When the (101) surface plane of lanthanum oxytelluride (I4/mmm) (3.9 Å slab) is calculated with HSE, the calculated Eg (direct) is 2.602 eV.
We ran PBE0@PBE on the (11-20) surface of NaAlSSe (R3m) (16.2 Å film) and found that its calculated Eg (direct) is 3.687 eV.
We ran HSE on the (11-20) surface of AlBN2 (P3m1) (4.3 Å film) and found that its calculated Eg (direct) is 3.141 eV.
We ran GGA-PBEsol on the (11-20) surface plane of CuPt-ordered GaAlAs2 (10.0 Å slab) and found that its calculated Eg (direct) is 1.086 eV.
We ran HSE06@PBE on the (110) surface plane of rock salt rubidium hydride (10.5 Å slab) and found that its calculated Eg (direct) is 3.330 eV. As measured, bulk RbH (Fm-3m) has an optical gap of 4.91 eV (at an unstated temperature, by optical transmission).
When MgCd2Te3 (P3m1) is calculated with HSE06@PBE, the calculated Eg (direct) is 1.682 eV.
When the (100) surface plane of YAl2N3 (P21/m) (11.1 Å slab) is calculated with r²SCAN, the calculated Eg (direct) is 0.375 eV.
When the (11-20) surface plane of layered hexagonal aluminum nitride (8.3 Å slab) is calculated with GGA-PBE, the calculated Eg (direct) is 1.978 eV. In the lab, AlN (F-43m) shows a smallest direct gap of 5.93 eV (film, spectroscopic ellipsometry).
We ran HSEsol on the (10-10) surface of H4NF (P63mc) (11.3 Å film) and found that its calculated Eg (direct) is 7.525 eV.
We ran GGA-PBE on monoclinic InGaO3 (C2/m) and found that its calculated Eg (direct) is 1.492 eV. Experimentally, it has a band gap of 3.3 eV (β-Ga2O3 type, approximate).
We ran HSE06@PBE on an isolated sheet of BiSbI6 (P312) (1-layer-thick film) and found that its calculated Eg (direct) is 3.071 eV.
We ran r²SCAN on ZnGa2S4 (I-42m) and found that its calculated Eg (direct) is 2.498 eV.
We ran HSE06@PBE on the (001) surface plane of NaCl-type barium selenide (6.6 Å slab) and found that its calculated Eg (direct) is 2.970 eV. Measurements on bulk BaSe (NaCl structure, Fm-3m) find a smallest direct gap of 3.66 eV (2 K, at X).
When the (11-20) surface of wurtzite CdO (P63mc) (3.6 Å film) is calculated with HSE03, the calculated Eg (direct) is 2.354 eV. Experiment gives bulk CdO (rocksalt, Fm-3m) a smallest direct gap of 2.3 eV (optical band gap).
We ran AM05 on the (11-20) surface of Cd2Hg2SeTe3 (P3m1) (11.3 Å film) and found that its calculated Eg (direct) is 1.083 eV.
When the (0001) surface plane of alpha-gallium(III) oxide (R-3c) (9.0 Å slab) is calculated with HSE06@PBE, the calculated Eg (direct) is 4.674 eV. Experiment gives bulk Ga2O3 (corundum, R-3c) a smallest direct gap of 5.32 eV.